First-principles data

| Crystal | Symmetry | Case | Method | Remark | Result | measured |
|---|---|---|---|---|---|---|
| 4M-yttrium selenide fluoride | - | - | r2SCAN+rVV10 | - | calculated largest energy gap near the Fermi level 2.522 eV; calculated energy gap between occupied and unoccupied states 2.522 eV | - |
| Li2AgBiCl6 | R3 | - | HSE | - | calculated largest energy gap near the Fermi level 4.335 eV; calculated energy gap between occupied and unoccupied states 4.335 eV | - |
| BaSr2S3 | P-3m1 | neutral vacant Sr site, 24-atom supercell | r²SCAN | - | calculated largest energy gap near the Fermi level 2.774 eV; calculated energy gap between occupied and unoccupied states 0.000 eV | - |
| SrCuW2O8 | P-1 | La on the Sr site, 1 of 4 replaced | GGA-PBEsol | doubtful: two programs disagree under PBEsol | calculated largest energy gap near the Fermi level 1.473 eV; calculated energy gap between occupied and unoccupied states 0.000 eV | - |
| Cd3SeTe2 | Cc | Sb on the Se site, 1 of 6 replaced | r²SCAN | doubtful: the moment doesn't fit the electron count, so bands are partly filled on this k-mesh | calculated largest energy gap near the Fermi level 0.725 eV; calculated energy gap between occupied and unoccupied states 0.000 eV | - |
| Mg3Ga2GeO8 | Cm | neutral vacant Ga site (site 1 of 2), 28-atom supercell | DSH | doubtful | calculated largest energy gap near the Fermi level 2.471 eV | - |
| Sc3InO6 | R-3 | Y on the Sc site (site 1 of 2), 1 of 12 replaced | GGA-PBEsol | - | calculated largest energy gap near the Fermi level 4.268 eV; calculated energy gap between occupied and unoccupied states 4.268 eV | - |
| In6Al2P5As3 | P1 | - | HSE | - | calculated largest energy gap near the Fermi level 1.450 eV; calculated energy gap between occupied and unoccupied states 1.450 eV | - |
| Al2Te2ClBr | Cm | - | rVV10 | - | calculated largest energy gap near the Fermi level 1.915 eV; calculated energy gap between occupied and unoccupied states 1.915 eV | - |
| In3Se2S | C2/m | Ge on the In site (site 3 of 3), 1 of 18 replaced | HSE06+D3(BJ) | - | calculated largest energy gap near the Fermi level 0.997 eV; calculated energy gap between occupied and unoccupied states 0.000 eV | - |
| δ-strontium metasilicate | - | Y on the Sr site (site 3 of 3), 1 of 6 replaced | r2SCAN+rVV10 | - | calculated largest energy gap near the Fermi level 4.299 eV; calculated energy gap between occupied and unoccupied states 0.000 eV | - |
| orthorhombic AgCNS | - | - | vdW-DF2 | - | calculated largest energy gap near the Fermi level 2.087 eV; calculated energy gap between occupied and unoccupied states 2.087 eV | AgCNS (C2/c): band gap 3.4 eV (powder, nanostructure, diffuse reflectance) |
| Ba2TiSnO6 | Fm-3m | F on the O site, 1 of 24 replaced | RS-DDH | doubtful: the moment doesn't fit the electron count, so bands are partly filled on this k-mesh | calculated largest energy gap near the Fermi level 4.019 eV; calculated energy gap between occupied and unoccupied states 0.000 eV; net spin magnetisation per cell 0.750 Bohr magnetons; max. atomic spin moment m_s 0.235 Bohr magnetons | - |
| M-type GdTaO4 | C2/c | K substituting for Ta, 1 in 8 | DD-r2SCANH | - | calculated largest energy gap near the Fermi level 3.296 eV; calculated energy gap between occupied and unoccupied states 2.914 eV; net spin magnetisation per cell 52 Bohr magnetons; max. atomic spin moment m_s 6.953 Bohr magnetons | - |
| CaInO2Cl | C2/m | neutral vacant In site, 30-atom supercell | r2SCAN+rVV10 | - | calculated largest energy gap near the Fermi level 2.294 eV; calculated energy gap between occupied and unoccupied states 0.444 eV | - |
| In8TeS2Se5 | - | two-dimensional structure | r2SCAN+D3(BJ)-ATM | - | calculated largest energy gap near the Fermi level 1.908 eV; calculated energy gap between occupied and unoccupied states 1.908 eV | - |